Relaxed structures from a DFT study of Cd on B's site in BP (F-43m)

They can include metastable forms and reference structures, such as a clean host or a free molecule. Learned potentials proposed many of the starting structures, and made any amorphous part.

A periodic cell (B26CdP27, charge +1), relaxed in HSE06 with forces of up to 0.18 eV/Å left:
54
Lattice="-6.8043 0 6.8043 0 6.8043 6.8043 -6.8043 6.8043 0" pbc="T T T"
B -2.289 0.021 2.297
B -4.536 2.268 2.271
B -0.019 2.297 2.3
B -6.784 4.511 2.298
B -2.267 4.538 2.272
B -4.512 6.786 2.299
P -3.402 3.403 3.401
P -5.671 5.674 3.424
P -7.936 7.937 3.424
B -2.272 2.273 4.546
B -9.073 4.536 4.542
B -4.532 4.533 4.547
B -4.534 9.075 4.543
B -6.804 6.805 4.552
P -5.687 3.41 5.666
P -7.941 5.67 5.671
P -3.407 5.688 5.667
P -10.201 7.923 5.667
P -5.667 7.941 5.67
P -7.921 10.2 5.666
B -9.105 2.304 6.802
B -4.542 2.266 6.767
B -6.807 4.543 6.81
B -2.261 4.541 6.766
B -9.069 6.802 6.811
B -4.539 6.809 6.81
B -6.8 9.068 6.81
B -4.503 11.306 6.802
P -7.94 3.408 7.928
P -10.205 5.668 7.928
P -5.673 5.676 7.934
P -7.934 7.935 7.934
P -3.403 7.942 7.928
P -5.667 10.203 7.929
P -10.206 10.207 7.974
P -12.302 8.118 8.181
P -8.108 12.299 8.176
B -4.548 4.549 9.077
B -6.804 6.805 9.072
B -9.06 9.062 9.078
P -7.934 5.674 10.2
P -10.204 7.93 10.213
P -5.674 7.937 10.2
P -12.485 10.207 10.211
P -7.927 10.209 10.21
P -10.207 12.484 10.212
B -6.8 4.5 11.297
B -9.107 6.806 11.298
B -4.5 6.805 11.297
B -6.808 9.11 11.297
P -8.138 8.148 12.291
P -12.274 12.265 12.29
P -10.206 10.208 12.495
Cd -6.799 6.808 13.529

A periodic cell (B26CdP27, net moment 1 μB), relaxed in HSE06:
54
Lattice="-6.8043 0 6.8043 0 6.8043 6.8043 -6.8043 6.8043 0" pbc="T T T"
B -4.538 2.266 2.272
B -0.01 2.296 2.304
B -6.793 4.51 2.304
B -9.096 6.815 2.305
B -4.511 6.796 2.305
P -3.401 3.403 3.401
P -5.67 5.673 3.41
P -7.937 7.938 3.41
B -9.071 4.538 4.544
B -4.534 4.536 4.547
B -6.804 6.805 4.547
B -9.073 9.074 4.547
B -4.537 9.072 4.544
P -5.678 3.403 5.668
P -7.939 5.671 5.672
P -3.398 5.679 5.668
P -10.209 7.932 5.668
P -5.668 7.939 5.672
P -7.93 10.208 5.668
B -9.102 2.303 6.803
B -4.521 2.288 6.797
B -6.805 4.539 6.811
B -2.282 4.519 6.797
B -9.074 6.804 6.811
B -4.534 6.807 6.811
B -6.802 9.072 6.811
B -4.505 11.308 6.803
P -7.938 3.401 7.932
P -10.211 5.67 7.933
P -5.671 5.674 7.936
P -7.937 7.937 7.935
P -3.396 7.941 7.933
P -10.206 10.208 7.937
P -5.669 10.21 7.932
P -12.317 8.103 8.142
P -8.094 12.313 8.142
B -9.069 4.54 9.076
B -4.54 4.542 9.077
B -6.804 6.806 9.077
B -9.067 9.069 9.077
P -7.935 5.673 10.208
P -10.206 7.926 10.206
P -5.672 7.937 10.208
P -12.488 10.206 10.205
P -7.924 10.209 10.205
P -10.205 12.489 10.206
B -9.107 6.815 11.305
B -6.813 9.111 11.306
B -13.599 11.304 11.306
B -11.304 13.6 11.305
P -8.139 8.148 12.286
P -12.273 12.267 12.285
P -10.206 10.207 12.488
Cd -6.803 6.805 13.532

A periodic cell (B26CdP27, charge -1), relaxed in HSE06 with forces of up to 0.14 eV/Å left:
54
Lattice="-6.8043 0 6.8043 0 6.8043 6.8043 -6.8043 6.8043 0" pbc="T T T"
B -6.807 4.51 2.304
B -9.098 6.801 2.306
B -4.509 6.81 2.306
B -6.801 9.102 2.304
P -3.402 3.403 3.4
P -5.672 5.674 3.396
P -7.935 7.936 3.396
B -9.072 4.537 4.543
B -4.538 4.54 4.544
B -6.804 6.805 4.544
B -9.07 9.071 4.544
B -4.536 9.074 4.544
P -5.672 3.4 5.671
P -7.939 5.67 5.669
P -3.396 5.673 5.671
P -10.212 7.937 5.67
P -5.668 7.94 5.668
P -7.936 10.21 5.671
B -9.099 2.299 6.802
B -6.802 4.54 6.811
B -9.071 6.806 6.811
B -4.536 6.805 6.811
B -11.307 9.111 6.821
B -6.804 9.071 6.811
B -9.104 11.305 6.821
B -4.509 11.311 6.802
P -7.933 3.398 7.933
P -10.213 5.676 7.933
P -5.668 5.671 7.939
P -7.939 7.94 7.939
P -3.394 7.935 7.934
P -10.205 10.207 7.911
P -5.674 10.213 7.934
P -12.32 8.099 8.105
P -8.091 12.317 8.104
B -9.069 4.541 9.075
B -6.804 6.806 9.077
B -9.072 9.073 9.08
B -4.539 9.07 9.075
B -11.339 11.341 9.079
P -7.935 5.675 10.21
P -10.208 7.917 10.204
P -5.673 7.936 10.21
P -12.496 10.206 10.203
P -7.916 10.209 10.203
P -10.204 12.498 10.203
B -9.106 6.823 11.313
B -6.819 9.109 11.315
B -13.593 11.305 11.316
B -11.305 13.592 11.312
P -8.124 8.131 12.295
P -12.287 12.284 12.294
P -10.206 10.208 12.491
Cd -6.802 6.806 13.557

A periodic cell (B26CdP27, charge +3), relaxed in HSE06:
54
Lattice="-6.8043 0 6.8043 0 6.8043 6.8043 -6.8043 6.8043 0" pbc="T T T"
B -2.305 2.305 0.029
B -4.498 4.499 0.029
B -2.279 0.041 2.267
B -4.538 2.266 2.282
B -0.033 2.282 2.27
B -6.77 4.521 2.27
B -2.265 4.537 2.282
B -4.524 6.762 2.267
P -3.401 3.402 3.4
P -5.676 5.675 3.415
P -7.931 7.932 3.415
B -4.51 0.025 4.512
B -6.792 2.297 4.509
B -2.267 2.27 4.531
B -9.067 4.538 4.539
B -4.536 4.533 4.531
B -0.01 4.506 4.509
B -6.803 6.804 4.538
B -2.292 6.777 4.512
B -4.54 9.069 4.539
P -5.683 3.424 5.664
P -7.935 5.674 5.664
P -3.424 5.68 5.665
P -10.183 7.927 5.665
P -5.672 7.934 5.664
P -7.924 10.183 5.664
B -4.522 2.283 6.748
B -2.281 4.52 6.748
B -6.807 4.547 6.804
B -9.062 6.8 6.804
B -4.545 6.807 6.804
B -6.8 9.061 6.804
P -7.94 3.427 7.928
P -10.179 5.665 7.928
P -5.677 5.679 7.927
P -7.929 7.929 7.927
P -3.428 7.942 7.928
P -5.667 10.18 7.928
P -10.206 10.206 7.966
P -12.251 8.163 8.174
P -8.16 12.249 8.174
B -4.549 4.545 9.062
B -6.804 6.804 9.069
B -9.059 9.062 9.062
P -7.926 5.676 10.196
P -5.682 7.931 10.195
P -10.2 7.957 10.206
P -12.465 10.204 10.201
P -7.947 10.207 10.201
P -10.211 12.455 10.206
P -8.191 8.198 12.281
P -12.221 12.215 12.282
P -10.206 10.206 12.475
Cd -6.805 6.803 13.518

A periodic cell (B26CdP27, charge +2, net moment 1 μB), relaxed in DD-RSH-CAM with forces of up to 0.27 eV/Å left:
54
Lattice="-6.8043 0 6.8043 0 6.8043 6.8043 -6.8043 6.8043 0" pbc="T T T"
B -2.304 2.306 0.017
B -4.5 4.5 0.017
B -2.288 0.032 2.287
B -4.537 2.268 2.279
B -0.026 2.293 2.288
B -6.777 4.514 2.288
B -2.266 4.538 2.279
B -4.515 6.774 2.287
P -3.401 3.403 3.401
P -5.674 5.675 3.422
P -7.934 7.935 3.422
B -4.504 0.017 4.504
B -6.797 2.304 4.502
B -2.27 2.273 4.539
B -9.071 4.538 4.544
B -4.533 4.533 4.539
B -0.006 4.503 4.502
B -6.804 6.805 4.547
B -2.299 6.79 4.504
B -4.536 9.073 4.544
P -5.684 3.421 5.667
P -7.938 5.673 5.67
P -3.418 5.684 5.668
P -10.189 7.927 5.668
P -5.669 7.938 5.67
P -7.923 10.19 5.667
B -4.527 2.28 6.756
B -6.808 4.546 6.809
B -2.276 4.526 6.756
B -9.065 6.802 6.809
B -4.542 6.809 6.81
B -6.8 9.065 6.809
P -7.94 3.419 7.931
P -10.191 5.667 7.931
P -5.675 5.678 7.933
P -7.932 7.933 7.933
P -3.416 7.944 7.931
P -5.667 10.191 7.931
P -10.206 10.207 7.975
P -12.262 8.155 8.186
P -8.149 12.26 8.186
B -4.549 4.549 9.073
B -6.803 6.805 9.072
B -9.058 9.062 9.074
P -7.929 5.676 10.199
P -10.201 7.943 10.214
P -5.678 7.934 10.199
P -12.475 10.207 10.21
P -7.937 10.209 10.211
P -10.21 12.472 10.214
P -8.172 8.182 12.279
P -12.24 12.233 12.279
P -10.206 10.208 12.491
Cd -6.803 6.805 13.528

A periodic cell (B26CdP27, charge +1), relaxed in DD-RSH-CAM with forces of up to 0.27 eV/Å left:
54
Lattice="-6.8043 0 6.8043 0 6.8043 6.8043 -6.8043 6.8043 0" pbc="T T T"
B -2.29 0.022 2.298
B -4.536 2.268 2.271
B -0.02 2.297 2.3
B -6.783 4.511 2.299
B -2.267 4.538 2.272
B -4.511 6.785 2.3
P -3.402 3.403 3.401
P -5.671 5.674 3.424
P -7.936 7.937 3.424
B -2.272 2.273 4.546
B -9.073 4.536 4.542
B -4.532 4.533 4.547
B -4.534 9.075 4.543
B -6.804 6.805 4.552
P -5.687 3.41 5.666
P -7.941 5.67 5.671
P -3.408 5.687 5.667
P -10.2 7.923 5.667
P -5.667 7.94 5.67
P -7.921 10.199 5.666
B -9.106 2.305 6.803
B -4.54 2.268 6.766
B -6.807 4.543 6.81
B -2.263 4.539 6.765
B -9.069 6.802 6.811
B -4.539 6.809 6.81
B -6.8 9.068 6.81
B -4.503 11.305 6.803
P -7.94 3.408 7.928
P -10.204 5.668 7.928
P -5.673 5.676 7.934
P -7.934 7.935 7.934
P -3.404 7.942 7.928
P -5.667 10.202 7.929
P -10.206 10.207 7.974
P -12.293 8.127 8.188
P -8.117 12.29 8.182
B -4.548 4.549 9.078
B -6.804 6.805 9.072
B -9.059 9.061 9.078
P -7.934 5.674 10.199
P -10.203 7.931 10.214
P -5.674 7.937 10.199
P -12.485 10.207 10.211
P -7.927 10.208 10.211
P -10.208 12.484 10.213
B -6.801 4.499 11.297
B -9.108 6.805 11.297
B -4.5 6.806 11.296
B -6.807 9.111 11.297
P -8.147 8.156 12.282
P -12.265 12.256 12.281
P -10.206 10.208 12.495
Cd -6.799 6.808 13.529

A periodic cell (B26CdP27, net moment 1 μB), relaxed in DD-RSH-CAM with forces of up to 0.16 eV/Å left:
54
Lattice="-6.8043 0 6.8043 0 6.8043 6.8043 -6.8043 6.8043 0" pbc="T T T"
B -2.294 0.013 2.306
B -4.537 2.267 2.272
B -0.011 2.298 2.306
B -6.792 4.508 2.306
B -2.266 4.539 2.272
B -4.509 6.794 2.306
P -3.402 3.403 3.4
P -5.671 5.673 3.411
P -7.936 7.938 3.411
B -9.072 4.537 4.544
B -4.533 4.536 4.546
B -6.804 6.806 4.55
B -9.074 9.075 4.546
B -4.535 9.074 4.544
P -5.68 3.407 5.667
P -7.94 5.67 5.669
P -3.403 5.682 5.668
P -10.205 7.929 5.667
P -5.667 7.94 5.669
P -7.927 10.204 5.667
B -9.104 2.305 6.804
B -4.521 2.287 6.792
B -6.805 4.542 6.812
B -2.282 4.519 6.792
B -9.07 6.803 6.812
B -4.537 6.807 6.812
B -6.802 9.069 6.812
B -4.504 11.306 6.804
P -7.938 3.404 7.93
P -10.208 5.671 7.93
P -5.67 5.673 7.936
P -7.937 7.937 7.936
P -3.399 7.94 7.93
P -10.206 10.207 7.939
P -5.67 10.207 7.93
P -12.307 8.112 8.152
P -8.104 12.303 8.152
B -4.541 4.543 9.08
B -6.803 6.805 9.076
B -9.066 9.068 9.08
P -7.935 5.674 10.203
P -10.206 7.923 10.207
P -5.672 7.937 10.203
P -12.491 10.206 10.206
P -7.92 10.209 10.206
P -10.205 12.493 10.207
B -9.107 6.814 11.305
B -6.812 9.11 11.306
B -13.6 11.305 11.306
B -11.305 13.601 11.304
P -8.143 8.152 12.281
P -12.268 12.263 12.281
P -10.206 10.207 12.491
Cd -6.803 6.805 13.534

A periodic cell (B26CdP27, charge -1), relaxed in DD-RSH-CAM with forces of up to 0.10 eV/Å left:
54
Lattice="-6.8043 0 6.8043 0 6.8043 6.8043 -6.8043 6.8043 0" pbc="T T T"
B -6.803 4.509 2.304
B -9.097 6.805 2.306
B -4.51 6.806 2.307
B -6.804 9.102 2.305
P -3.401 3.403 3.397
P -5.671 5.672 3.396
P -7.937 7.939 3.396
B -9.07 4.538 4.545
B -4.535 4.539 4.543
B -6.804 6.806 4.543
B -9.072 9.072 4.544
B -4.538 9.072 4.545
P -5.67 3.4 5.668
P -7.938 5.672 5.67
P -3.393 5.672 5.668
P -10.214 7.939 5.668
P -5.67 7.939 5.671
P -7.937 10.211 5.668
B -9.1 2.3 6.803
B -6.803 4.538 6.812
B -9.075 6.806 6.812
B -4.533 6.804 6.812
B -11.309 9.11 6.819
B -6.805 9.073 6.812
B -9.102 11.306 6.819
B -4.507 11.31 6.803
P -7.936 3.397 7.935
P -10.215 5.673 7.935
P -5.668 5.671 7.939
P -7.94 7.939 7.939
P -3.392 7.937 7.935
P -10.206 10.208 7.909
P -5.672 10.213 7.934
P -12.318 8.102 8.112
P -8.092 12.315 8.109
B -9.068 4.542 9.075
B -6.804 6.805 9.08
B -9.073 9.074 9.079
B -4.54 9.069 9.075
B -11.338 11.342 9.08
P -7.936 5.672 10.212
P -10.208 7.919 10.203
P -5.671 7.938 10.212
P -12.493 10.206 10.203
P -7.919 10.209 10.203
P -10.203 12.496 10.203
B -9.105 6.824 11.313
B -6.819 9.11 11.316
B -13.594 11.305 11.316
B -11.306 13.591 11.313
P -8.13 8.139 12.29
P -12.28 12.274 12.29
P -10.206 10.207 12.485
Cd -6.801 6.806 13.554

A periodic cell (B26CdP27, charge +3), relaxed in DD-RSH-CAM:
54
Lattice="-6.8043 0 6.8043 0 6.8043 6.8043 -6.8043 6.8043 0" pbc="T T T"
B -2.304 2.303 0.03
B -4.5 4.501 0.03
B -2.279 0.043 2.268
B -4.538 2.267 2.282
B -0.034 2.282 2.27
B -6.769 4.521 2.27
B -2.265 4.536 2.282
B -4.524 6.76 2.268
P -3.401 3.402 3.4
P -5.675 5.675 3.416
P -7.931 7.932 3.416
B -4.511 0.028 4.511
B -6.79 2.296 4.509
B -2.267 2.271 4.532
B -9.067 4.538 4.539
B -4.536 4.532 4.532
B -0.012 4.507 4.509
B -6.803 6.804 4.539
B -2.292 6.775 4.511
B -4.54 9.07 4.539
P -5.683 3.424 5.665
P -7.935 5.674 5.664
P -3.424 5.68 5.665
P -10.183 7.927 5.665
P -5.672 7.934 5.664
P -7.924 10.183 5.664
B -4.522 2.283 6.749
B -2.281 4.52 6.748
B -6.807 4.547 6.804
B -9.062 6.8 6.804
B -4.545 6.807 6.804
B -6.8 9.061 6.804
P -7.94 3.427 7.927
P -10.179 5.665 7.928
P -5.678 5.678 7.926
P -7.929 7.929 7.926
P -3.428 7.942 7.927
P -5.667 10.18 7.928
P -10.206 10.206 7.966
P -12.248 8.165 8.179
P -8.163 12.246 8.178
B -4.549 4.546 9.063
B -6.804 6.804 9.069
B -9.058 9.062 9.063
P -7.926 5.676 10.194
P -5.682 7.931 10.194
P -10.199 7.955 10.206
P -12.466 10.205 10.201
P -7.945 10.207 10.201
P -10.212 12.456 10.207
P -8.195 8.201 12.273
P -12.217 12.211 12.274
P -10.206 10.206 12.477
Cd -6.805 6.803 13.519
